SevenNet-l3i5 (machine-learned potential) predicts that rhombohedral CrMoCSi in R3m, rhombohedral has a bulk modulus B0 of 195 GPa.
rev-vdW-DF2 gives trigonal Sn₂Ti₂SSe₇ in P3m1, trigonal (uniaxial strain ∥ [11-20]: +2.4%) (remark: doubtful) a lattice parameter c of 23.98 angstrom and a ⟨dNN⟩ of 2.616 angstrom.
PBE predicts that hexagonal CsRbMg₂Cl₆ in P-6m2, hexagonal (-1% (0001) biaxial strain) has a unit cell dimension a of 7.263 angstrom, a lattice parameter c of 6.251 angstrom, a crystallographic density Dx of 2.789 g/cm^3, a ⟨dNN⟩ of 2.737 angstrom, a shortest Cl–neighbor distance in the first coordination shell of 2.512 angstrom and a largest Cl–ligand distance in the first coordination shell of 2.514 angstrom.
PBEsol gives orthorhombic CoNi₃Si₈ in Cmmm, orthorhombic (+0.5% (001) biaxial strain) a unit cell dimension a of 7.608 angstrom, a b lattice parameter of 10.75 angstrom, a lattice parameter c of 3.777 angstrom, a crystallographic density Dx of 4.942 g/cm^3, a ⟨dNN⟩ of 2.308 angstrom and a shortest Ni–neighbor distance in the first coordination shell of 2.320 angstrom.
PBE predicts that tetragonal PtCd₃Se₃Te in P4/mmm, tetragonal (lattice fixed to that of PtGe₃Se₃Te) has a calculated energy band gap of 0.0 eV.
r2SCAN predicts that hexagonal MoVTe₄ in P-6m2, hexagonal ((0001) plane strained biaxially by +1.5%, remaining dimensions unchanged) has a net magnetization of 0.2 μB per atom.
HSE06 gives an atomically thin sheet of CrBr₃ (both in-plane lattice constants changed by +1.5%) a net magnetization of 0.8 μB per atom.
PBE gives BaCa2Ti3O9 in Cmmm (at 1.5 GPa) a calculated energy band gap of 1.8 eV.
PET-OMAD-S (machine-learned potential) gives TaNb3P4 in C2 (-3% biaxial strain in the (010) plane) an E_strain of 30.13 meV/atom and an average in-plane stress (tensile positive) of -10.39 GPa.
PBEsol gives tetragonal MnFePt₆ in P4/mmm, tetragonal a volume per atom of 14 Å3/atom.
r2SCAN gives cubic Mg₃CuO₄ in Pm-3m, cubic (+0.5% (001) biaxial strain) a volume per atom of 9 Å3/atom.
PBE gives GeSi4C5 in P3m1 a calculated energy band gap of 1.6 eV.
PBE+D3(BJ) predicts that rhombohedral Hg₂AsBr in R3m, rhombohedral has a unit cell dimension a of 4.503 angstrom, a lattice parameter c of 21.84 angstrom, a crystallographic density Dx of 7.221 g/cm^3 and a ⟨dNN⟩ of 2.665 angstrom.
PBE predicts that CaMn2Ni in C2/m has a unit cell dimension a of 9.032 angstrom, a b lattice parameter of 5.397 angstrom, a lattice parameter c of 8.853 angstrom and a β (conventional cell) of 110.3 degrees.
HSE06 gives an atomically thin sheet of Sb₂SeTe₂ (both in-plane lattice constants changed by +1.2%) an electron affinity (EA) of 4.5 eV.
PBE gives Cs2LiVS4 in Fddd a hole effective mass (harmonic mean over directions) of 2.274 m₀.
LDA gives TiCoSi in Pnma a density of states within about 0.4 eV of the Fermi energy of 0.752 states/eV per atom.
PBE gives orthorhombic MoGeSi in Cmcm, orthorhombic a largest Mo–ligand distance in the first coordination shell of 2.752 angstrom.
PBE predicts that tetragonal Ti₃MoRuCo in P4mm, tetragonal ((001) plane strained biaxially by +1%, remaining dimensions unchanged) has a density of states within about 0.2 eV of the Fermi energy of 0.779 states/eV per atom, a DOS spin polarization near EF of -5.04 %, a maximum atom-resolved spin moment of 0.615 Bohr magnetons, an E_strain of 3.306 meV/atom and an average in-plane stress (tensile positive) of 4.144 GPa.
PBEsol gives ZrTi2O6 in C2 (+1.5% biaxial strain in the (100) plane) (remark: doubtful) a hole effective mass (harmonic mean over directions) of 1.721 m₀.
PBE+D3 gives AlGaSe2Te in R3m (on the lattice of SbGaSe2Te) a density of states at the Fermi energy of 0.336 states/eV per atom.
PBE predicts that hexagonal Na₂CO₃ in P6₃/mmc, hexagonal (+4.5% (0001) biaxial strain) has an effective mass of electrons of 0.60 m₀.
PBEsol gives ZrHfCN in Cm a volume per atom of 12 Å3/atom.
r2SCAN gives Cd3Zn2Se5 in R3m (+1.5% biaxial strain in the (11-20) plane, other dimensions held) a hole effective mass (harmonic mean over directions) of 0.283 m₀, an E_strain of 4.200 meV/atom and an average in-plane stress (tensile positive) of 1.848 GPa.
HSE03 gives orthorhombic MnSiN₂ in Pna2₁, orthorhombic a calculated energy band gap of 3.7 eV. Experimentally, it has a band gap of 3.5 eV (powder, diffuse reflectance).
SCAN gives B20-type RhGe (remark: doubtful) a density of states within about 0.2 eV of the Fermi energy of 0.180 states/eV per atom.
GLLB-SC predicts that monoclinic Sn₂GeSi₇ in Cm, monoclinic (+2% (010) biaxial strain) has an effective mass of electrons of 0.27 m₀.
BLYP gives orthorhombic PtNiCu₂Al₄ in Pmm2, orthorhombic (shear strain of +2.25% between the [001] and [010] directions) a density of states within about 0.2 eV of the Fermi energy of 0.247 states/eV per atom.
PBEsol predicts that cubic SnHf₃Ge₄ in P-43m, cubic has a volume per atom of 28 Å3/atom.
r2SCAN predicts that trigonal Ti₅NbN₆ in P-3m1, trigonal has an E_form of -1.8 eV per atom.
PET-OMat-S (machine-learned potential) predicts that orthorhombic FeCo₉ in Amm2, orthorhombic (uniaxial strain ∥ [010]: -3%) has an E_strain of 8.148 meV/atom and an axial stress under uniaxial loading (tensile positive) of -8.387 GPa.
PBE+D3(BJ) gives monoclinic HfSSe in P2/m, monoclinic (+1.5% (100) biaxial strain) a largest Se–ligand distance in the first coordination shell of 2.672 angstrom and an out-of-plane strain normal to (100) of -0.602 %.